Simulation summary

PtSi (space group Pm-3m) by r2SCAN → formation enthalpy -0.14 eV per atom; vs lab value: PtSi (Pnma): formation enthalpy = -120 kJ/mol (298.15 K)
trigonal WTiSSe₃ (space group No. 156) by WC (remark: doubtful: it includes the strain energy of another functional's geometry) → formation enthalpy -0.85 eV per atom
HfZrCrN3 (space group Imm2) by r2SCAN (remark: doubtful: it includes the strain energy of another functional's geometry) → formation enthalpy -1.42 eV per atom
Hf2NbCN2 (space group I4mm) by PET-OMat-S (machine-learned potential) → formation enthalpy -1.31 eV per atom
orthorhombic BaCr₂Al₂O₇ (space group No. 63) by PBE+U → formation enthalpy -2.59 eV per atom
LiPd4AuAl2 (space group R-3m) by PBEsol → formation enthalpy -0.68 eV per atom
zeta′-Au₅Sn by PET-OMAD-S (machine-learned potential) → formation enthalpy -0.05 eV per atom; vs lab value: formation enthalpy = -0.0601 eV/atom (ζ′, hcp)
hexagonal RbAu₄Tl₆ (space group No. 187) by PET-OMat-S (machine-learned potential) → formation enthalpy -0.12 eV per atom